Simulation summary

Ga3GdDy4 (I4/mcm, #140) / PBE+U / energy of formation: -0.5 eV/atom
ZrSiSe4 (Cmmm, #65) / DFT (LDA) / energy of formation: -0.7 eV/atom
Na2AlInSi4O12 (C2), -1.2% biaxial strain in the (001) plane / PET-MAD-S 1.6 (machine-learned potential) / energy relative to the unstrained cell: 2.205 meV/atom / mean in-plane stress, positive in tension: -2.844 GPa
TaBiBa2O6 (R-3, #148) / DFT-PBE / energy of formation: -2.5 eV/atom
PbSi3C2Ge2 (R3m, #160) / DFT (LDA) / volume: 16 Å³/atom
Cs2SiTe4 (P-1, #2) / DFT-PBEsol / mean electron mass: 0.67 m_e
W2Mo2Se7Te (P3m1) / DFT-PBE (remark: doubtful: it includes the strain energy of another functional's geometry) / energy of formation: -0.5 eV/atom
Ba4InNbO8 (C2/m), +3% biaxial strain in the (100) plane / HSE06@PBE / calculated smallest direct gap: 4.807 eV
cubic perovskite strontium titanate, at p = 4 GPa / PET-MAD-S 1.6 (machine-learned potential) / volume: 12 Å³/atom; vs expt.: SrTiO3 (Pm-3m) at ambient pressure: volume = 11.91 Å³/atom (diffraction)
PbCa3F8 (P4/mmm, #123), +5.4% shear, axes [110] and [001] / DFT-PBE / mean distance to the nearest neighbour: 2.383 Å / shortest distance from F to its first shell of neighbours: 2.370 Å / longest distance from F to its first shell of neighbours: 2.847 Å
wurtzite AlAs (P63mc) / DFT-PBE / shear modulus (Hill average): 38.59 GPa / Young's modulus (Hill average): 97.19 GPa / elastic constant C11: 124.1 GPa / elastic constant C12: 45.08 GPa / elastic constant C13: 31.54 GPa; vs expt.: AlAs (F-43m): shear modulus = 42.4 GPa, Young's modulus = 116 GPa
WTaS2Se2 (P3m1, #156), (0001) in-plane biaxial strain of -0.75% / r2SCAN+rVV10 (remark: doubtful: the average over energy may be far from the value at the Fermi level itself, and can even change the other way) / density of states within about 0.2 eV of the Fermi level: 0.414 states/eV per atom